Computed values

| Crystal | Space group | System | Functional | Remark | Result | lab value |
|---|---|---|---|---|---|---|
| tetragonal Fe₈Co₂SnGe | I4/mmm | - | PBEsol | - | energy of formation 0.05 eV/atom | - |
| AlB2-type ZrB₂ | - | - | PBEsol | - | density of states within about 0.4 eV of the Fermi level 0.103 states/eV per atom; Drude plasma energy (mean over directions) 4.424 eV; Drude plasma energy (in the basal plane) 4.496 eV; Drude plasma energy (along c) 4.276 eV; resistivity times mean free path, ρλ (mean over directions) 23.05 10⁻¹⁶ Ω m²; resistivity times mean free path, ρλ (in the basal plane) 22.24 10⁻¹⁶ Ω m² | - |
| Ta3Mo5 | P4/mmm | - | AM05 | - | density of states within about 0.2 eV of the Fermi level 0.473 states/eV per atom | - |
| orthorhombic CdPbGeO₄ | Pmc2₁ | +0.8% (100) biaxial strain | HSEsol+SOC | - | volume 13.6 Å³/atom | - |
| monoclinic GaAl₅P₅As | Cm | under biaxial strain of +2% in the (001) plane, other dimensions fixed | HSE06 | - | computed band gap 2.19 eV | - |
| Ag2NaAsSe4 | I-4 | - | HSEsol | - | volume 26.6 Å³/atom | - |
| rhombohedral graphite (C) | R-3m | -0.8% biaxial strain in the (0001) plane | rev-vdW-DF2 | - | volume 8.6 Å³/atom | unstrained C (R-3m): volume 8.74 Å³/atom (diffraction) |
| trigonal Cu₃O | P-31m | external pressure of 3 GPa | PBEsol | - | volume 10.4 Å³/atom | - |
| trigonal Al₃PSb₂ | P3m1 | - | r²SCAN | - | lattice constant a 4.203 Å; lattice constant c 20.66 Å; density 3.735 g/cm³; mean distance to the nearest neighbour 2.519 Å; shortest distance from Sb to its first shell of neighbours 2.617 Å; longest distance from Sb to its first shell of neighbours 2.668 Å | - |
| monoclinic Mg₂CdHgZn₂Te₆ | P2 | - | HSE06 | - | density 5.984 g/cm³; mean distance to the nearest neighbour 2.765 Å; lattice constant a 4.552 Å; lattice constant b 10.18 Å; lattice constant c 7.531 Å; β of the conventional cell 90.09 ° | - |
| tetragonal K₂CrH₅ | P4/mmm | - | PBEsol | - | net moment 0.00 μB/atom | - |
| triclinic Rb₂LiInBr₂Cl₄ | P-1 | - | PBEsol+D3(BJ) | doubtful: it includes the strain energy of another functional's geometry | energy of formation -1.75 eV/atom | - |
| Zr3RhZn3Ge2 | P-62m | - | HSEsol+SOC | - | density of states within about 0.2 eV of the Fermi level 0.221 states/eV per atom | - |
| LaRu2RhB2 | Cmmm | - | revTPSS | - | density of states within about 0.2 eV of the Fermi level 0.494 states/eV per atom | - |
| HgZn2Se3 | C2 | - | TASK | - | mean electron mass 0.16 m_e | - |
| orthorhombic Cd₂Hg₂S₃Se | Amm2 | - | PET-MAD-S 1.6 (machine-learned potential) | without LO-TO splitting | top optical phonon 281 cm-1 | - |
| monoclinic NiPdAg₂O₄ | P2/m | - | PET-OMAD-S (machine-learned potential) | - | volume 12.4 Å³/atom | - |
| tetragonal SrCa₂Zn₃ | P4/mmm | - | WC | - | volume 25.1 Å³/atom | - |
| tetragonal ordered Ga₀.₂Al₀.₈N | I-4 | external pressure of 10 GPa | HSE06 | - | computed band gap 4.66 eV | - |
| tetragonal SrAuGe₃ | I4mm | - | r2SCAN+rVV10 | - | energy of formation -0.43 eV/atom | - |
| herzenbergite (SnS) | - | -0.75% (001) biaxial strain | CAM-B3LYP | - | computed smallest direct gap 4.296 eV | unstrained SnS (orthorhombic, Pnma): smallest direct gap 1.3 eV (approximate) |
| trigonal BeZn₂S₃ | P3m1 | external pressure of 1 GPa | r²SCAN | - | lattice constant a 3.676 Å; lattice constant c 9.050 Å; density 3.699 g/cm³; mean distance to the nearest neighbour 2.209 Å; mean distance from the S site to its 4 nearest neighbours 2.257 Å | - |
| LiTiCu4 | F-43m | - | PBEsol | - | volume 12.9 Å³/atom | - |
| zinc-blende BP | - | +2% uniaxial deformation along [110] | r2SCAN+D3(BJ)-ATM | without LO-TO splitting | top optical phonon 825 cm-1 | unstrained BP (zinc blende, F-43m): highest zone-centre phonon 794 cm⁻¹ (300 K, Raman scattering) |